formula & symmetry & case & functional & remark & result & measured \\
\hline
β-quartz germanium(IV) oxide & - & - & DFT (PBE) & - & theoretical density 3.441 g/cm3; mean nearest-neighbour (NN) spacing 1.750 Å; lattice parameter along the a axis 5.426 Å; c-axis length 5.941 Å; average distance between Ge and its 4 nearest neighbours 1.750 Å & GeO2 (amorphous): density 3.629 g/cm³ \\
cubic lithium zinc antimonide & - & - & DFT (PBEsol) & - & atomic volume 20.9 Å^3/atom & - \\
ceria (CeO2) & Fm-3m & (111) surface, 6.3 Å film & r2SCAN meta-GGA & - & ionization energy 6.49 eV & CeO2 (Fm-3m): ionisation energy 7.7 eV (film, (111) face, photoelectron spectroscopy) \\
TaMo$_3$N$_4$ & P-3m1 & - & PET-OMAD-S (machine-learned potential) & - & c$_{44}$ 224.9 GPa; VRH Poisson's ratio 0.254; polycrystalline longitudinal sound velocity 7.455 km s⁻¹; transverse acoustic velocity v$_T$ in polycrystalline form 4.281 km s⁻¹; elastic Debye temperature θ$_D$ 657.0 K & - \\
Sc$_3$AlN$_4$ & R-3m & - & DFT (PBE) & doubtful: the gap is so narrow that the bands may be inverted & directional harmonic mean hole mass ⟨1/m$_h$*⟩⁻¹ 0.409 m₀ & - \\
Pt$_7$PdGeSi$_7$ & Pm & Ge$_{Pt}^{×}$ defect (site 3 of 5), 32 atoms per supercell, pure elements as reference & rev-vdW-DF2 & doubtful: it includes the strain energy of another functional's geometry & E$_{form}$ 3.22 eV & - \\
2H beta-gallium monoselenide & - & two-dimensional crystal, 2 ML & PET-OMAD-S+D3(BJ) (machine-learned potential) & - & cleavage energy 0.49 J m-2 & - \\
SnGeS2Se2 & P2/m & sheet, 3 layers & HSE03 & - & computed electronic band gap 0.68 eV & - \\
SiC$_2$N$_4$ & Pn-3m & - & PBE0 & - & computed largest E$_g$ near the Fermi energy 6.324 eV; computed E$_{LUMO}$ − E$_{HOMO}$ 6.324 eV & - \\
magnesium metavanadate (MgV$_2$O$_6$) & C2/m & (010) slab, d$_{slab}$ = 3.5 Å & DFT (PBEsol) & doubtful: it includes the strain energy of another functional's geometry & surface energy per unit area 0.36 J m-2 & - \\
Mg$_3$Zn$_5$O$_8$ & P3m1 & v$_{O}^{×}$ defect (site 7 of 8), 48 atoms per supercell, pure elements as reference & DFT (PBEsol) & - & E$_{form}$ 3.81 eV & - \\
cubic Y3ErNi4Sb4 & P-43m, cubic & - & PET-OMat-S (machine-learned potential) & - & Hill shear modulus 60.06 GPa; VRH-averaged elastic modulus E 148.1 GPa; max. Γ phonon freq. (computed cell) 199.7 1/cm; excess enthalpy over a mechanical mixture of F-43m ErNiSb and F-43m YNiSb 0.140 meV atom⁻¹; VRH Poisson's ratio 0.233; polycrystalline longitudinal sound velocity 4.788 km s⁻¹ & - \\
MnNiAl & P63/mmc & (11-20) surface, 4.1 Å film & DFT (PBE) & - & mean nearest-neighbour (NN) spacing 2.502 Å; height difference between the highest and lowest nuclei in the film 2.519 Å; minimum distance between any two atoms 2.470 Å & - \\
Zr3TiN4 & R-3m & Hf substituting for Zr (site 2 of 2), 1 in 12 & DFT (PBE) & - & DOS within ~0.4 eV of E$_F$ 0.357 states/eV per atom & - \\
Sc3C2F & P-3m1 & neutral Sc vacancy (6-fold site), 24-atom cell, from the pure elements & SevenNet-0 (machine-learned potential) & - & E$_{form}$ 6.51 eV & - \\
Pt$_3$S$_2$Se$_4$ & C2/m & two-dimensional crystal, 1-layer & r2SCAN+D3(BJ)-ATM & - & cleavage energy 0.29 J m-2 & - \\
TiMn2 & P63/mmc & - & r2SCAN meta-GGA & - & DOS within ~0.4 eV of E$_F$ 1.181 states/eV per atom & - \\
stumpflite (PtSb) & - & (10-10) slab, d$_{slab}$ = 11.0 Å & PET-OMAD-S (machine-learned potential) & - & surface energy per unit area 0.67 J m-2 & - \\
Bi$_3$SbTe$_6$ & Pm & two-dimensional crystal, 1-layer & PBE+D3(BJ) & - & mean nearest-neighbour (NN) spacing 3.051 Å; thickness between the outermost atoms 7.554 Å; lattice parameter along the a axis 4.311 Å; unit cell dimension b 7.482 Å & - \\
CdZnSeTe & P3m1 & (11-20) surface, 6.4 Å film & revPBE & doubtful: it includes the strain energy of another functional's geometry & surface energy per unit area 0.10 J m-2 & - \\
SiGe5N8 & Pm & O substituting for N (site 1 of 8), 1 in 16 & r2SCAN meta-GGA & - & lattice parameter along the a axis 7.971 Å; unit cell dimension b 3.059 Å; c-axis length 7.972 Å; mean dopant-site bond length (CN = 3) 1.924 Å; ΔV$_{atom}$/V$_{atom}$ 1.764 % & - \\
HfSiC$_2$ & R3m & Ga$_{Si}$ defect, 1 out of 7 & WC & doubtful: it includes the strain energy of another functional's geometry & substitution energy 1.63 eV & - \\
LaPtGe & I4$_1$md & (110) slab, d$_{slab}$ = 6.1 Å & SevenNet-l3i5 (machine-learned potential) & - & surface energy per unit area 0.91 J m-2 & - \\
Mg$_4$Ag$_3$Au & Im-3m & - & DFT-LDA & - & bulk modulus 88 GPa & - \\